Calculated properties

At the r²SCAN level, antiperovskite Ti3AlN shows an atomic volume of 14 Å^3/atom. According to r²SCAN+rVV10, Tl7CaCd12Te8F17 in Imm2, No. 44 has an atomic volume of 23 Å^3/atom. At the r²SCAN level, CaZrO3 in R-3, No. 148 shows an atomic volume of 14 Å^3/atom. Experimentally, CaZrO3 (Pm-3m) has a volume of 12.99 Å³/atom (diffraction). At the r²SCAN level, ZrReSi in P4122, No. 91 shows an atomic volume of 16 Å^3/atom. At the r²SCAN level, Ho3Pt2Al7 in R-3m shows an atomic volume of 19 Å^3/atom. At the r²SCAN level, V2SiO4 in Cmmm, No. 65 shows an atomic volume of 10 Å^3/atom. According to r²SCAN, ZnInNS in Pna21, No. 33 has an atomic volume of 17 Å^3/atom. At the PBEsol level, NiTa3N2 in P-6m2, No. 187 shows an atomic volume of 12 Å^3/atom. According to r²SCAN, epsilon-NbN has an atomic volume of 11 Å^3/atom. Measurements on NbN (Fm-3m) find a volume of 10.50 Å³/atom (diffraction). According to r²SCAN, β-La has an atomic volume of 37 Å^3/atom. Measurements on La (Fm-3m) find a volume of 37.13 Å³/atom (diffraction). According to r²SCAN, FeAl in P4/mmm, No. 123 has an atomic volume of 13 Å^3/atom. As measured, FeAl (Pm-3m) has a volume of 12.32 Å³/atom (diffraction). At the r²SCAN level, HfRe3CoIr3 in P-6m2, No. 187 shows an atomic volume of 15 Å^3/atom. At the r²SCAN level, LiCuMg3S4 in R3m, No. 160 shows an atomic volume of 16 Å^3/atom. At the r²SCAN level, cementite-type Pd3P shows an atomic volume of 15 Å^3/atom. In experiments on it, the volume is 14.35 Å³/atom (diffraction). At the r²SCAN level, LuB3 in Pmma shows an atomic volume of 10 Å^3/atom. According to r²SCAN, Ta2Ni2RuSi in Cmcm, No. 63 has an atomic volume of 13 Å^3/atom.